{"formula": "PtPd4", "sg": "R-3m", "case": "+1% uniaxial strain along [0001]", "xc": "EAM (force field)", "mean atomic volume [Å³/atom]": 14.7}
{"formula": "famatinite Cu3SbS4", "sg": "#121", "case": "+3% biaxial strain parallel to (100)", "expt.": "unstrained Cu3SbS4 (famatinite, I-42m): band gap 0.74 eV (298 K)", "xc": "AM05", "computed band gap Eg [eV]": 0.00}
{"formula": "hexagonal sodium oxide (Na2O)", "sg": "#194", "case": "at p = 0.5 GPa", "xc": "PBE0+D4", "computed minimum direct band gap [eV]": 3.646}
{"formula": "orthorhombic ordered PbZr0.5Ti0.5O3", "sg": "#25", "case": "uniaxially strained by -3% along [010]", "xc": "GGA-PBE", "computed band gap Eg [eV]": 2.30}
{"formula": "tetragonal H4ScNF4", "sg": "#140", "case": "at p = 4 GPa", "xc": "GLLB-SC", "me* [m0]": 0.64}
{"formula": "tetragonal ScInAlN3", "sg": "#107", "xc": "GGA-PBE", "mean atomic volume [Å³/atom]": 11.2}
{"formula": "rhombohedral ordered In0.5Al0.5N", "sg": "#160", "case": "at p = 8 GPa", "xc": "GGA-PBEsol", "remark": "doubtful", "average high-frequency dielectric constant": 6.329, "directionally averaged long-wavelength refractive index": 2.516}
{"formula": "Y2InGaO6", "sg": "P-6m2", "case": "+1.2% shear strain between [11-20] and [0001]", "xc": "PBE0@PBE", "computed band gap Eg [eV]": 4.43}
{"formula": "rhombohedral LiF2H", "sg": "#166", "xc": "PBE+D3(BJ)", "mean atomic volume [Å³/atom]": 8.5}
{"formula": "tetragonal ordered AlP0.8Sb0.2", "sg": "#82", "xc": "revPBE+D3", "computed minimum direct band gap [eV]": 1.728}
{"formula": "monoclinic ordered W0.5Mo0.5N", "sg": "#9", "xc": "MACE-MPA-0 (machine-learned potential)", "remark": "doubtful; without LO-TO splitting", "maximum zone-center phonon frequency (no LO-TO splitting) [cm⁻¹]": 660}
{"formula": "orthorhombic AlB3N4", "sg": "#44", "xc": "LAK", "remark": "doubtful: it includes the strain energy of another functional's geometry", "formation enthalpy [eV per atom]": -1.01}
{"formula": "SnSi6C7", "sg": "R3m", "xc": "r²SCAN", "computed minimum direct band gap [eV]": 2.787}
{"formula": "trigonal TaMoS2Se2", "sg": "#156", "case": "-4.5% biaxial strain parallel to (0001)", "xc": "LDA", "DOS within ~0.2 eV of EF [states/eV per atom]": 0.513}
{"formula": "BiIn3O6", "sg": "R3", "case": "-2% biaxial strain in the (11-20) plane", "xc": "GGA-PBEsol", "computed band gap Eg [eV]": 1.73}
{"formula": "tetragonal Sr2TiNbO6", "sg": "#123", "xc": "optB88-vdW", "mean atomic volume [Å³/atom]": 12.9}
{"formula": "tetragonal Mn6In2CN", "sg": "#123", "xc": "GGA-PBEsol", "formation enthalpy [eV per atom]": -0.15}
{"formula": "monoclinic Pt3Zn3Ge2", "sg": "#6", "case": "-2.4% biaxial strain parallel to (001)", "xc": "r²SCAN", "remark": "doubtful: it relaxed to a cell whose proportions differ from the given one's by over 8%", "mean atomic volume [Å³/atom]": 15.9}
{"formula": "SeS2", "sg": "C2", "case": "+1% biaxial strain in the (010) plane", "xc": "GW (G₀W₀@PBE)", "computed minimum direct band gap [eV]": 2.247}
{"formula": "monoclinic CaZn3O4", "sg": "#6", "xc": "revPBE+D3(BJ)", "me* [m0]": 0.23}
{"formula": "tetragonal LiPt6Pd", "sg": "#123", "case": "uniaxially strained by -3% along [001]", "xc": "GGA-PBE", "DOS within ~0.2 eV of EF [states/eV per atom]": 1.063, "elastic strain energy [meV/atom]": 6.212, "σ (uniaxial, tension positive) [GPa]": -4.376}
{"formula": "monoclinic In5AlP6", "sg": "#8", "xc": "MACE-MPA-0 (machine-learned potential)", "mean atomic volume [Å³/atom]": 25.6}
{"formula": "MnFePt6", "sg": "P4/mmm", "xc": "SevenNet-l3i5 (machine-learned potential)", "GH [GPa]": 89.92, "E_Hill [GPa]": 236.2, "elastic constant C11 [GPa]": 387.2, "elastic constant C12 [GPa]": 97.07, "elastic constant C13 [GPa]": 161.4, "elastic constant C33 [GPa]": 288.8}
{"formula": "orthorhombic NdGeSi", "sg": "#74", "case": "-3% biaxial strain parallel to (001)", "xc": "GGA-PBE", "unit cell dimension a [Å]": 4.012, "b [Å]": 4.155, "c-axis lattice parameter [Å]": 15.34, "theoretical density [g cm⁻³]": 6.364, "nearest-neighbor distance averaged over all atoms [Å]": 2.662, "shortest Si–X distance (X in the first shell) [Å]": 2.351}
{"formula": "Cr2In", "sg": "I4/mmm", "xc": "GGA-PBEsol", "formation enthalpy [eV per atom]": 0.27}
{"formula": "orthorhombic ordered Ge0.5Si0.5O2", "sg": "#18", "case": "-1.2% biaxial strain parallel to (100)", "xc": "GGA-PBEsol", "static dielectric constant κ": 12.2}
{"formula": "orthorhombic ordered TiSi0.75Ge0.25", "sg": "#69", "xc": "GGA-PBEsol", "formation enthalpy [eV per atom]": -0.59}
{"formula": "tetragonal ordered KCl0.8I0.2", "sg": "#123", "xc": "r²SCAN", "remark": "doubtful: it includes the strain energy of another functional's geometry", "formation enthalpy [eV per atom]": -2.00}
{"formula": "Co5AgCu2", "sg": "Pm", "case": "-0.8% biaxial strain in the (100) plane", "xc": "EAM (force field)", "elastic strain energy [meV/atom]": 1.046, "mean in-plane stress (negative in compression) [GPa]": -1.725}
{"formula": "Ga5AlP3As3", "sg": "Pmm2", "case": "-2% uniaxial strain along [001]", "xc": "GFN1-xTB (tight binding)", "elastic strain energy [meV/atom]": 1.633, "σ (uniaxial, tension positive) [GPa]": -1.117}
{"formula": "rhombohedral lithium hexafluoroarsenate (LiAsF6)", "sg": "#148", "case": "-0.8% biaxial strain parallel to (0001)", "expt.": "unstrained LiAsF6 (R-3): a = 5.016, c = 13.028 Å (powder XRD)", "xc": "r²SCAN", "remark": "doubtful: two programs disagree under PBEsol", "unit cell dimension a [Å]": 4.849}
{"formula": "B2AlP2As", "sg": "P3m1", "case": "+1.2% uniaxial strain along [0001]", "xc": "GW (G₀W₀@PBE)", "computed minimum direct band gap [eV]": 2.392}